DFT results

Formula; Symmetry; Case; experiment; Method; Remark; Result
Mg3Zr2Ru; P4/mmm, #123; -; -; TM; -; average DOS within approximately ±0.2 eV of the Fermi level 0.920 states/eV per atom
ordered Hf0.5Ti0.5MoN2; P2/m, #10; -; -; DFT-HSE06; -; average DOS within approximately ±0.2 eV of the Fermi level 0.226 states/eV per atom
2H-WSe2; P63/mmc; at 1.5 GPa; WSe2 (P63/mmc) at ambient pressure: volume = 20.15 Å³/atom (diffraction); vdW-DF; -; V/N 22.3 Å3/atom
Li2HgSnTeSe3; Cm, #8; -; -; DFT-r2SCAN; -; V/N 27.8 Å3/atom
Na2GeBr3Cl; Amm2, #38; -; -; DFT-HSE06; -; E_f -1.31 eV atom⁻¹
NaBrF2; P63/mmc, #194; -; -; DFT-r2SCAN; without LO-TO splitting; highest Γ-point phonon frequency 519 1/cm
IrTaO4; I41md, #109; -; -; DFT-r2SCAN; -; "min. optical phonon freq. at Γ (imag. as negative) 116.4 1/cm; mean electronic dielectric constant ε_∞ 7.790; n_avg (long-wavelength limit, mean over directions) 2.791"
GeS2; I-42d; -1.2% uniaxial strain along [110]; -; MACE-MPA-0 (machine-learned potential); -; min. optical phonon freq. at Γ (imag. as negative) 83.08 1/cm